Crystal  Symmetry  Case  Method  Remark  Result  experiment
rubidium copper nickel fluoride Rb3Cu2NiF9  #5  -  r2SCAN+U  -  formation enthalpy -2.47 eV atom⁻¹  -
intermetallic PdCu5  #38  -  r²SCAN  -  cell volume per atom 12.1 Å³ per atom  -
NaCaGeBr5  #15  -  HSE06  -  calculated Eg (direct) 4.12 eV; calculated Eg (with SOC) 4.00 eV  -
FeSc2SnO6  P1  -  r2SCAN+U  -  elastic constant C44 58.0 GPa; elastic constant C55 73.8 GPa; elastic constant C66 73.8 GPa; elastic constant C14 -0.2 GPa; elastic constant C15 3.6 GPa; elastic constant C16 2.8 GPa  -
intermetallic InSn2Bi  #59  -  r2SCAN+rVV10  -  absolute value of the nuclear quadrupole coupling constant of bismuth 371 MHz; position of the highest-frequency peak in the bismuth NQR spectrum 60.7 MHz  -
intermetallic Mg6Zn5Ga  #65  -  r²SCAN  -  Zn 3d PDOS at EF (states/eV/Zn atom) 0.005; Ga 4s PDOS at EF (states/eV/Ga atom) 0.071; Ga 4p PDOS at EF (states/eV/Ga atom) 0.44  -
C15 PrMg2  -  -  r²SCAN  -  K0 40 GPa  -
Li(NH3)2Br  #15  -  r2SCAN+rVV10 shifted to the HSE06 gap  -  refractive index extrapolated to infinite wavelength 1.56; ε∞ 2.43; real part of the complex refractive index at 589 nm 1.58; zero-frequency electronic birefringence Δn(0) 0.027; birefringence at a wavelength of 589 nm 0.029; Abbe number (νd) 42  -
calcium nickel scandium oxide CaNiSc4O8  #160  -  r2SCAN+U  -  cell volume per atom 12.5 Å³ per atom  -
TaCo3B2  P6/mmm  -  r²SCAN  -  formation enthalpy -0.33 eV atom⁻¹  -
magnesium vanadium oxide MgVO3  #63  -  r2SCAN+U  -  electron effective mass mn* (density of states) 8.1 m_0; conduction band effective density of states Nc at 300 K 5.8e+20 cm⁻³; ΔE to next CB (same spin) 0.10 eV; valence-band hole effective mass 48 m_0; DOS effective mass m*_DOS (holes) 36 m_0; effective valence band density of states (300 K) 5.4e+21 cm⁻³  -
intermetallic Sr3Ag2Bi3  #63  -  r2SCAN+rVV10  -  distance between the nearest silver and bismuth atoms 2.88 Å; distance between the nearest strontium and silver atoms 3.38 Å; distance between the nearest strontium and bismuth atoms 3.38 Å  -
CaAu2GeS4  #23  -  r2SCAN with spin–orbit coupling  -  hole-band spin splitting 10 meV; coefficient α of the SOC-induced valence-band spin splitting 0.22 eV Å; spin splitting of the conduction band 6 meV; conduction-band spin-splitting coefficient α 0.29 eV Å  -
copper gallium fluoride CuGaF6  #148  -  HSE06  -  calculated Eg (direct) 3.90 eV  -
rubidium neptunium zirconium sulfide Rb2Np2ZrS6  #12  -  r2SCAN+rVV10  -  mh* (∥ b) 0.57 m_0; hole effective mass along [100] 0.65 m_0  -
hafnium arsenide Hf7As4  #12  -  r²SCAN  metallic, and in good metals electrons carry most of the heat  K/G 1.91; longitudinal wave speed cL 4.49 km/s; shear wave velocity 2.49 km/s; Debye velocity 2.77 km/s; Debye temperature TD 309 K; minimum lattice thermal conductivity 0.74 W/mK  -
WHBr6  #2  -  r2SCAN+U+rVV10 shifted to the HSE06 gap  -  589 nm refractive index for polarization 69° off the c-axis 2.35; 589 nm refractive index for polarization 29° off the c-axis 2.60; n(589 nm) at 25° from the a axis 2.64  -
intermetallic Hf2TiNi3  #59  -  r²SCAN  -  Fermi-level density of states g(EF) in the presence of SOC 0.63 per eV per atom; SOC-corrected cohesive energy 5.52 eV atom⁻¹  -
La3Co2In3  C2/m  -  r²SCAN  -  Bader partial charge averaged over La sites 1.17 e; Bader partial charge averaged over Co sites -0.80 e; Bader partial charge averaged over In sites -0.64 e  -
C4H5GdN2O7S  #14  -  r2SCAN+rVV10  -  cell volume per atom 10.4 Å³ per atom  volume 10.60 Å³/atom (293 K, diffraction)
intermetallic NdCu4Au  #216  197Au Mössbauer spectrum  r²SCAN  -  quadrupolar splitting for Au 0.00 mm/s  -
NiCu  Pmma  -  r²SCAN  -  cell volume per atom 10.9 Å³ per atom  -
cobalt gold telluride CoAuTe4  #12  -  r2SCAN+rVV10  -  distance between the nearest cobalt and tellurium atoms 2.53 Å; distance between the nearest gold and tellurium atoms 2.70 Å  -
CeH2Cl6  #15  -  HSE06  -  calculated Eg (direct) 2.70 eV; calculated Eg (with SOC) 2.58 eV; calculated spin-orbit-corrected direct band-gap energy 2.58 eV  -